DFT results

[DFT-PBEsol] Nb2W5 in C2/m, -0.5% biaxial strain parallel to (010): longest Nb–neighbour distance in the first coordination sphere = 2.769 Å, out-of-plane strain normal to (010) = 0.464 %
[DFT (LDA)] cubic NaTaO3 in Pm-3m, +3% biaxial strain in the (001) plane: average electron effective mass = 0.39 m_0
[DFT-PBE] In6PAs3Sb2 in P3m1, -1.2% biaxial strain parallel to (0001): average DOS within approximately ±0.4 eV of the Fermi level = 0.462 states/eV per atom, E_strained − E_unstrained = 1.819 meV per atom, mean in-plane stress σ∥ (positive = tensile) = -0.921 GPa
[PW91] L12 PtCu3: average DOS within approximately ±0.2 eV of the Fermi level = 0.443 states/eV per atom
[DFT-PBEsol] TiBiFe2O6 in R3 (remark: not the ground state): density ρ = 6.718 g/cm3, mean nearest-neighbor separation = 1.979 Å, unit-cell parameter a = 5.295 Å, unit cell dimension c = 14.19 Å, ⟨dNN⟩ (Ti site, 6-fold coordination) = 1.990 Å
[DFT (LDA)] GaAl7N8 in P3m1, at a pressure of 4.5 GPa: average electron effective mass = 0.35 m_0
[DFT-PBE] BaCaTi2O6 in P4/mmm, uniaxial [110] strain of -1.6%: E_strained − E_unstrained = 2.835 meV per atom, stress along the uniaxial loading direction (positive for tension) = -4.414 GPa
[DFT-PBE] YNdO3 in P3m1, at a pressure of 4 GPa: magnetic moment = 0.60 μ_B/atom
[GFN1-xTB (tight binding)] Ga3AlAs3Sb in P3m1, -2.4% biaxial strain in the (10-10) plane: E_strained − E_unstrained = 9.077 meV per atom, mean in-plane stress σ∥ (positive = tensile) = -2.421 GPa
[DFT-PBE] NbP in I41md, +2% biaxial strain in the (001) plane: calculated band gap = 0.00 eV [experiment: unstrained NbP (non-centrosymmetric tetragonal, I41md): band gap = 0 eV (metallic, no gap)]
[GFN1-xTB (tight binding)] W2S3Se in P-3m1, (0001)-plane biaxial strain: +2.4%, cell clamped out of plane (remark: without LO-TO splitting): top zone-centre optical mode = 431 cm-1
[MS2] Ta2MoN3 in P-6, fixed Ta2NbN3 cell: average DOS within approximately ±0.2 eV of the Fermi level = 0.421 states/eV per atom
[DFT-PBE] Sr2RhO4 in I4/mmm: magnetic moment = 0.11 μ_B/atom
[DFT-PBEsol] CoFe in R-3m (remark: doubtful): magnetic moment = 2.05 μ_B/atom [experiment: CoFe (Pm-3m): saturation moment per atom = 2.4 μB (nearly complete atomic order)]
[revPBE] indium(I) iodide (InI), 2D slab: calculated direct gap Eg,dir = 2.345 eV
[PET-OMat-S (machine-learned potential)] bismuth tantalate (BiTaO4) in Cmmm: average volume per atom = 14.5 Å^3/atom [experiment: BiTaO4 (Pnna): volume = 13.72 Å³/atom (diffraction)]